crystal; symmetry; system; functional; remark; result; experiment
GaNi14V; P4/mmm; Pd_{Ni} center (site 1 of 5), 1/28 substitution; r2SCAN meta-GGA; doubtful; "density of states within about 0.4 eV of the Fermi level 1.028 states/eV per atom; spin polarisation near the Fermi level -60.93 %; net spin moment of the cell 12.26 μB; largest spin moment on one atom 0.925 μB"; -
Ta3Nb13; Amm2; neutral Nb-on-Ta antisite (next to 6 Nb and 2 Ta), 32-atom cell; vdW-DF3-opt2; -; density of states within about 0.4 eV of the Fermi level 1.444 states/eV per atom; -
Nb2Se7TeW2; P1; -; r2SCAN+D3(BJ); -; density of states within about 0.4 eV of the Fermi level 0.446 states/eV per atom; -
L10 NiFe; P4/mmm; -; WC; -; "density of states within about 0.4 eV of the Fermi level 0.767 states/eV per atom; spin polarisation near the Fermi level -32.26 %; largest spin moment on one atom 2.624 μB"; NiFe (alloy, Fm-3m): ordered moment 2.6 μB (for Fe, neutron diffuse scattering)